Computed values

At the SevenNet-l3i5 (machine-learned potential) level, Co3Fe2Pd3 (P-4m2, No. 115) (remark: doubtful: it relaxed to a cell whose proportions differ from the given one's by over 8%) shows a formation enthalpy of 0.02 eV atom⁻¹.

According to LDA, cubic I6Rb2Sn (remark: doubtful: it includes the strain energy of another functional's geometry) has a formation enthalpy of -1.19 eV atom⁻¹.

At the SevenNet-0 (machine-learned potential) level, PtPdGeSi (Pmc21) shows a formation enthalpy of -0.52 eV atom⁻¹.

According to PBE, BrClCs2I4Sn (I4mm, No. 107) has a formation enthalpy of -1.19 eV atom⁻¹.

At the PBE+D3(BJ) level, BiC2Nb (R3m, No. 160) shows a formation enthalpy of 0.77 eV atom⁻¹.

At the LDA level, Cl4CuSb (P2/m, No. 10) shows a formation enthalpy of -0.83 eV atom⁻¹.

According to PBEsol, Cr4O5 (Cmcm, No. 63) (remark: doubtful: it includes the strain energy of another functional's geometry) has a formation enthalpy of -1.68 eV atom⁻¹.

At the PET-OMAD-S (machine-learned potential) level, Pb2SSe (Pmm2, No. 25) shows a formation enthalpy of -0.53 eV atom⁻¹.

At the LDA level, Mn3PtCu2Sb3 (P3m1) (remark: doubtful: it includes the strain energy of another functional's geometry) shows a formation enthalpy of 0.23 eV atom⁻¹.

At the LDA level, rock-salt SZn (remark: doubtful: it includes the strain energy of another functional's geometry) shows a formation enthalpy of -0.62 eV atom⁻¹. When SZn (F-43m) is measured, the formation enthalpy is -205.98 kJ/mol (298 K, more stable of two crystalline forms).

According to MACE-MPA-0 (machine-learned potential), AsPZn3 (Pmm2, No. 25) has a formation enthalpy of -0.11 eV atom⁻¹.

At the SevenNet-0 (machine-learned potential) level, CaZn5 (P6/mmm, No. 191) shows a formation enthalpy of -0.24 eV atom⁻¹. When CaZn5 (P6/mmm) is measured, the formation enthalpy is -138.1 kJ/mol (ξ).

At the PET-MAD-S 1.6 (machine-learned potential) level, NbSi6V2 (C2/m, No. 12) shows a formation enthalpy of -0.39 eV atom⁻¹.

According to SevenNet-0 (machine-learned potential), BaCaHf2O6 (I-42m, No. 121) has a formation enthalpy of -3.38 eV atom⁻¹.

At the PBE+D4 level, 3C-CSi shows a formation enthalpy of -0.33 eV atom⁻¹. Experimentally, CSi (F-43m) has a formation enthalpy of -66.9 kJ/mol (cubic, 298 K).

According to PBE+U, Mn2Ni3O7 (Cmc2_1, No. 36) has a formation enthalpy of -1.34 eV atom⁻¹.

According to PBE, Al2Ho3Ni6 (Im-3m, No. 229) has a formation enthalpy of -0.58 eV atom⁻¹.

According to PBE, C2In2NaTl (P-6m2, No. 187) has a formation enthalpy of 0.81 eV atom⁻¹.

According to r2SCAN, Se3W (Pm-3m, No. 221) (remark: doubtful: it includes the strain energy of another functional's geometry) has a formation enthalpy of 0.23 eV atom⁻¹.

According to PBE, HfSe4Sn (Cmmm, No. 65) has a formation enthalpy of -0.67 eV atom⁻¹.

According to PBEsol, GeS2 (P4_2/mnm, No. 136) has a formation enthalpy of -0.06 eV atom⁻¹. In the lab, GeS2 (P21/c) shows a formation enthalpy of -125 kJ/mol (at 298 K, by fluorine bomb calorimetry).

According to r2SCAN, W2GeSi3 (I41md) has a formation enthalpy of -0.18 eV atom⁻¹.

At the MACE-MPA-0 (machine-learned potential) level, HfZr2SiO8 (R-3m) shows a formation enthalpy of -3.08 eV atom⁻¹.

At the PBE level, SnSi3Ge4 (Pmm2) (remark: doubtful: it includes the strain energy of another functional's geometry) shows a formation enthalpy of 0.07 eV atom⁻¹.